Calculated properties

* α-cristobalite-like carbon dioxide (space group P4_12_12): DFT-PBEsol computed max. energy gap near EF 6.613 eV, computed HOMO-LUMO gap 6.613 eV
* body-centered tetragonal indium metal: PET-MAD-S 1.6 (machine-learned potential) average volume per atom 26 Å³ per atom; vs measured: volume 26.02 Å³/atom (diffraction)
* Ta4HfNbC6 (space group Cmmm): DFT-PBE (remark: doubtful) N(E) within ~0.4 eV of EF 0.310 states/eV per atom, energy of mixing ΔE_mix (reference states: Ta2NbC3 and Ta2HfC3, both in space group I4/mmm) 3.584 meV/atom
* Al5Ga3C2O8 (space group P1): DFT-PBEsol formation enthalpy -2.0 eV atom⁻¹
* In3GaAs2Sb2(010) (space group Cm), 11.0 Å film: DFT-r2SCAN surface energy 0.5 J/m2
* Cd2Zn3O5 (space group Cm): DFT-PBEsol average volume per atom 13 Å³ per atom
* Ni2Cu3 (space group C2/m): MACE-MPA-0 (machine-learned potential) isotropic shear modulus μ (Hill approximation) 61.51 GPa, Young's modulus (Voigt–Reuss–Hill average) 162.6 GPa
* orthorhombic tungsten diphosphide(010), 11.1 Å film: DFT-PBE (remark: doubtful: it includes the strain energy of another functional's geometry) surface energy 1.4 J/m2